ScRhCuSi2 (space group I-4m2), neutral Si-on-Rh antisite, 25-atom cell, from the pure elements / r2SCAN+rVV10 / energy of formation: 1.96 eV
ordered ZnS0.625Te0.375 (space group P3m1, #156) / HSE06 / length of lattice vector a: 4.031 Å / unit cell dimension c: 26.39 Å
Rb2TiF5(010) surface (space group Immm, #71), 9.5 Å thick film / PBEsol / surface formation energy: 0.45 J m⁻²
InGa3Al3Sb7 (space group Imm2), neutral Ga interstitial, 28-atom cell, from the pure elements / r2SCAN+SOC (remark: doubtful: it includes the strain energy of another functional's geometry) / energy of formation: 1.97 eV
La2Sc4Ge3O2(101) surface (space group I4/mmm, #139), 12.6 Å thick film / r2SCAN+rVV10 / work function: 2.71 eV
HfTaAl4 (space group F-43m, #216) / LDA / N(E) within ~0.4 eV of E_F: 0.464 states/eV per atom
Ba3SiO5 (tribarium silicate) (space group I4/mcm, #140) / r2SCAN / length of lattice vector a: 7.299 Å / unit cell dimension c: 11.27 Å [measured: a = 7.302, c = 11.218 Å (diffraction)]
Fe3Ni5 (space group R3m, #160) / r2SCAN / formation energy per atom: 0.01 eV per atom
Hf2ZrTiN2 (space group Amm2, #38), neutral hafnium antisite on the zirconium site, supercell of 24 atoms / PBEsol / N(E) within ~0.4 eV of E_F: 0.470 states/eV per atom
Ni2AlP (space group P21/c) / r2SCAN / formation energy per atom: -0.57 eV per atom
ordered YAs0.75Sb0.25 (space group Cmmm, #65), sulfur substituting for arsenic (site 1 of 2), substituted fraction x = 1/12 / PBEsol / N(E) within ~0.4 eV of E_F: 0.156 states/eV per atom
Hf3AlN (space group Cmcm) / rev-vdW-DF2 / N(E) within ~0.4 eV of E_F: 0.510 states/eV per atom